Simulation summary

DFT (r2SCAN) run on Li2 O13 Si5 V2 (P1̄, no. 2) finished: volume = 11.1 Å³/atom
rev-vdW-DF2 run on 1T-titanium diselenide (P3̄m1, no. 164) finished: volume = 21.5 Å³/atom; vs measured: volume = 21.60 Å³/atom (diffraction)
DFT (r2SCAN) run on Ca1 Ni1 Si1 (Pnma, no. 62) finished: volume = 16.9 Å³/atom
DFT (r2SCAN) run on La2Rh2Zn (C2/c) finished: volume = 22.0 Å³/atom
DFT (r2SCAN) run on Ag16 Co1 Hg8 O32 Si7 (P1, no. 1) finished: volume = 14.3 Å³/atom
DFT-LDA run on B20 PtAl (P2₁3, no. 198) finished: volume = 14.1 Å³/atom
hybrid DFT (HSE06) run on F2 O2 Sr2 (C2/m, no. 12) finished: volume = 15.6 Å³/atom
DFT (r2SCAN) run on Co3 In7 (Im3̄m, no. 229) finished: volume = 19.9 Å³/atom
DFT (r2SCAN) run on Co2 Y13 (P1̄, no. 2) finished: volume = 30.6 Å³/atom
r2SCAN+D4 run on Ag1 Bi3 (Imm2, no. 44) finished: volume = 29.0 Å³/atom
r2SCAN+rVV10 run on Cu2 Ge1 Hg1 S2 Se2 (C2, no. 5) finished: volume = 21.2 Å³/atom
r2SCAN+U run on Fe1 K2 Li3 O4 (P2₁/c, no. 14) finished: volume = 12.4 Å³/atom
r2SCAN+rVV10 run on Hf1 Sb1 (P2₁3, no. 198) finished: volume = 21.8 Å³/atom
DFT (r2SCAN) run on RbAuSeS2 (C2/c) finished: volume = 29.2 Å³/atom
DFT (r2SCAN) run on full-Heusler Co₂VSn, treated as non-magnetic finished: volume = 13.1 Å³/atom; vs measured: Co2VSn (Fm-3m): volume = 13.46 Å³/atom (diffraction)
r2SCAN+rVV10 run on Ag8 Te6 Zr1 (R3̄, no. 148) finished: volume = 24.5 Å³/atom
DFT (r2SCAN) run on Au3 Ca1 Sc2 (P4/mmm, no. 123) finished: volume = 20.7 Å³/atom
DFT (r2SCAN) run on Al4 Rh1 Si2 Tb2 (I4/mmm, no. 139) finished: volume = 18.7 Å³/atom
r2SCANh run on Al24 Bi1 Ga7 N32 (Cm, no. 8) finished: volume = 10.8 Å³/atom
DFT (r2SCAN) run on La4 N1 Zn2 (Fd3̄m, no. 227) finished: volume = 25.4 Å³/atom
r2SCAN+U run on cobalt pyroarsenate (Co₂As₂O₇) (P2₁/c, no. 14) finished: volume = 12.3 Å³/atom; vs measured: Co2As2O7 (P-1): volume = 11.81 Å³/atom (295 K, diffraction)
r2SCAN+rVV10 run on Ca5 Ge3 (I4/mcm, no. 140) finished: volume = 27.0 Å³/atom; vs measured: volume = 27.69 Å³/atom (diffraction)
DFT (r2SCAN) run on Bi8NiIn3Nb4O28 (P1) finished: volume = 14.2 Å³/atom
DFT (r2SCAN) run on Al2 Ca1 Si2 (I4/mmm, no. 139) finished: volume = 18.9 Å³/atom; vs measured: Al2 Ca1 Si2 (P-3m1): volume = 21.11 Å³/atom (diffraction)